1T-platinum disulfide, sheet, 3-layer slab; HSE06@PBE; calculated band gap: 1.15 eV [observed: PtS2 (P-3m1): optical gap 1.6 eV (nanostructure, 1 layer)]
Zn4TeSeS2 (P-42m); HSE06@PBE; calculated band gap: 2.10 eV
HfZrS4 (C2/m), sheet, 2 layers; vdW-DF2; calculated band gap: 1.07 eV
tetragonal V3B2 (P4/mbm), (100) surface plane, 8.5 Å thick layer; PBEsol; calculated band gap: 0.00 eV [observed: bulk V3B2 (P4/mbm): band gap 0 eV (metallic, no gap)]
tetragonal ZrWTe8 (P422), (100) surface plane, 6.6 Å thick layer; PBE; calculated band gap: 0.00 eV
trigonal ordered Cd0.5Zn0.5Se (P3m1); HSE06@PBE; calculated band gap: 1.64 eV [observed: Cd0.5Zn0.5Se (alloy, F-43m): band gap 2.1 eV (experimental value quoted from Adachi's 2009 compilation)]
monoclinic MgCd4ZnS6 (Pm); HSE06@PBE; calculated band gap: 2.54 eV
orthorhombic PtAuSn8 (C222), (010) surface plane, 5.9 Å thick layer; r2SCAN; calculated band gap: 0.00 eV
α-cristobalite germania (P4_12_12); HSE06; calculated band gap: 5.11 eV [observed: GeO2 (amorphous): optical gap 5.6 eV (absorption edge, fused glass)]
tetragonal Ti2Cu (I4/mmm); PBEsol; calculated band gap: 0.00 eV
3R-molybdenum diselenide (R3m), sheet, 2-layer slab; HSE06@PBE; calculated band gap: 1.60 eV [observed: MoSe2 (3-layer polytype, R3m): optical gap 1.4 eV (nanostructure, 2 layers, 4 K, photoluminescence)]
Ga6SeS5 (Cm), sheet, 2 layers; PBE+D3(BJ); calculated band gap: 1.86 eV
orthorhombic InGaS2Te (Imm2); PBEsol; calculated band gap: 1.72 eV
Cd5HgS3Te2Se (Pm); HSE06; calculated band gap: 0.89 eV
orthorhombic calcium zirconium sulfide (CaZrS3) (Pnma), (010) surface plane, 7.4 Å thick layer; HSE06@PBE; calculated band gap: 2.37 eV
CsCNS (Pnma), (100) surface, 11.9 Å film; PBE; calculated band gap: 4.02 eV